DFT results

h-boron nitride, [0001], [1-100] shear strain component = +4.5% by DFT-LDA -> minimum optical phonon frequency ω_min at the Γ point (imaginary modes negative) 52.48 cm-1
V3W [P4/mmm] by r²SCAN -> ab-plane electron-phonon resistivity at 300 K 17.56 μΩ·cm, phonon resistivity ρph parallel to c at T = 300 K 16.79 μΩ·cm, dimensionless electron–phonon coupling λel-ph 0.951, electron mean free path at 300 K 3.085 nm
ZrTa2C [Cmmm] by DFT-LDA -> minimum optical phonon frequency ω_min at the Γ point (imaginary modes negative) 110.9 cm-1
CaHfSb2 [R3m], at the lattice parameters of CaTiSb2 by MS0 -> N(E) within ~0.2 eV of EF 0.263 states/eV per atom, mean Fermi velocity ⟨vF⟩ 6.443 10⁵ m/s
LaGaSiN [P4/nmm] by GGA-PBEsol -> B0 94 GPa
Sc2Au2SnGe [P-4m2] by GGA-PBEsol -> 300 K lattice thermal conductivity (LTC) transverse to the c axis 10.49 W/m·K, lattice thermal conductivity κL along c at 300 K 10.00 W/m·K
Al2O3 (alumina) [R3m] by LAK -> average volume per atom 9.1 Å^3/atom [measured: Al2O3 (R-3c): volume = 8.47 Å³/atom (diffraction)]
wurtzite beryllium oxide, [1-100], [11-20] shear strain component = +4.5% by r²SCAN -> low-frequency dielectric constant 7.0 [measured: unstrained BeO (P63mc): static permittivity = 6.7 (at 1 GHz)]